Calculated properties

According to DFT-HSE06, antifluorite Mg2Ge in Fm-3m (under 3 GPa pressure) has a calculated lowest direct band-gap energy E_dir of 2.139 eV. Experimentally, Mg2Ge (antifluorite, Fm-3m) at ambient pressure has a smallest direct gap of 1.64 eV (E0 transition at k = 0, tentative assignment, electroreflectance).

According to DFT (LDA), PtSnS4 in P2/m has a calculated lowest direct band-gap energy E_dir of 0.980 eV.

At the MS2 level, Mo2SSe3 in P-6m2 (biaxial ε∥ = +0.75%, (0001) plane) shows a calculated lowest direct band-gap energy E_dir of 0.822 eV.

At the GW (G₀W₀@PBE) level, B4 MgO shows a calculated lowest direct band-gap energy E_dir of 5.634 eV. As measured, MgO (magnesia, Fm-3m) has a band gap of 7.8 eV.

At the HSE06@PBE level, NbTaAg2O6 in R3 shows a calculated lowest direct band-gap energy E_dir of 4.033 eV.

According to PBE+D3, GaInTe2 in P-6m2 has a calculated lowest direct band-gap energy E_dir of 0.317 eV.

At the DFT-PBE level, GeHf5N8 in I-4 (biaxial ε∥ = -2.25%, (001) plane) shows a calculated lowest direct band-gap energy E_dir of 1.905 eV.

According to PBE0@PBE, BiAlO4 in I-4 has a calculated lowest direct band-gap energy E_dir of 4.292 eV.

At the BLYP level, Ge3Si3N8 in P-6 shows a calculated lowest direct band-gap energy E_dir of 3.078 eV.

According to LDA (VWN), tetragonal TiSrO3 has a calculated lowest direct band-gap energy E_dir of 1.831 eV. In the lab, it shows a band gap of 3.26 eV (perovskite, single crystal, 3 K, optical absorption).

According to HSE06@PBE, W4S5Te3 in Pm (under 1 GPa pressure) has a calculated lowest direct band-gap energy E_dir of 1.041 eV.

According to B3LYP, high quartz (SiO2) has a calculated lowest direct band-gap energy E_dir of 7.956 eV. When SiO2 (P42/mnm) is measured, the optical gap is 8.75 eV (single crystal, 290 K, optical absorption threshold).

According to PBE+D3(BJ), AlGaN2 in P3m1 has a calculated lowest direct band-gap energy E_dir of 2.887 eV.

At the optB86b-vdW level, ScBiO3 in R3c shows a calculated lowest direct band-gap energy E_dir of 3.239 eV.

At the PBE0@PBE level, SnPbO3 in Amm2 shows a calculated lowest direct band-gap energy E_dir of 4.148 eV. Experiment gives SnPbO3 (Fd-3m) a band gap of 2.8 eV (powder, UV-vis diffuse reflectance).

At the DFT (LDA) level, Hf2SrBaO6 in Fm-3m shows a calculated lowest direct band-gap energy E_dir of 3.585 eV.

At the HSE06@PBE level, tetragonal BaO2 in I4/mmm shows a calculated lowest direct band-gap energy E_dir of 3.888 eV.

According to GW (G₀W₀@PBE), HgZnS2 in P-4m2 has a calculated lowest direct band-gap energy E_dir of 1.139 eV.

At the GW (G₀W₀@PBE) level, SnGe3SSe3 in Pm (ε = +3.6% along [010], all other strain components zero) shows a calculated lowest direct band-gap energy E_dir of 1.150 eV.

At the HSE06@PBE level, a sheet of Sb3BiSe2Te4 shows a calculated lowest direct band-gap energy E_dir of 1.332 eV.

According to DFT-HSE06, SnPb6Se7 in I4/mmm has a calculated lowest direct band-gap energy E_dir of 0.539 eV.

At the DFT (LDA) level, Ru2GeSi in P21 (-2.25% uniaxial strain along [010], other dimensions held) (remark: doubtful: the gap is so narrow that the bands may be crossed or inverted) shows a calculated lowest direct band-gap energy E_dir of 0.273 eV. Experimentally, unstrained RuSi0.5Ge0.5 (alloy, P213) has a band gap of 0.2 eV (electrical transport).

At the HSE06@PBE level, Zr3HfO8 in P-4m2 (ε_[110] = +0.8%, uniaxial) shows a calculated lowest direct band-gap energy E_dir of 6.152 eV.

According to GW (G₀W₀@PBEsol), ZrO2 in P42/nmc has a calculated lowest direct band-gap energy E_dir of 5.787 eV. In the lab, ZrO2 (tetragonal, P42/nmc) shows a smallest direct gap of 5.87 eV (film, nanostructure, 5 nm layers in Al2O3 nanolaminate, Al2O3 absorption subtracted, optical transmission and reflection).

According to WC, Mg6STe5 in Cm has a calculated lowest direct band-gap energy E_dir of 1.808 eV.

According to DFT-HSE06, Zr4HfO10 in R-3m has a calculated lowest direct band-gap energy E_dir of 5.365 eV.

At the RPBE level, ScSi2NbO8 in I-4m2 (+3.6% biaxial strain in the (001) plane, other dimensions held) shows a calculated lowest direct band-gap energy E_dir of 2.599 eV.

At the DFT-PBE level, KHF2 in I4/mcm (biaxial ε∥ = +1.2%, (110) plane) shows a calculated lowest direct band-gap energy E_dir of 7.627 eV.

At the GW (G₀W₀@PBE) level, Mg2TiSiO6 in R3 shows a calculated lowest direct band-gap energy E_dir of 5.756 eV.

At the DFT-r2SCAN level, ZnMg4O5 in I4/m shows a calculated lowest direct band-gap energy E_dir of 4.775 eV.

At the r2SCAN+rVV10 level, In2ZnS4 in I-4 (constrained to the ZnGa2S4 lattice) shows a calculated lowest direct band-gap energy E_dir of 2.183 eV. In the lab, unstrained In2ZnS4 (hexagonal, P63mc) shows a band gap of 2.4 eV (powder, UV-vis diffuse reflectance).

According to GW (G₀W₀@PBEsol), Al2ScYO6 in P-3m1 has a calculated lowest direct band-gap energy E_dir of 5.978 eV.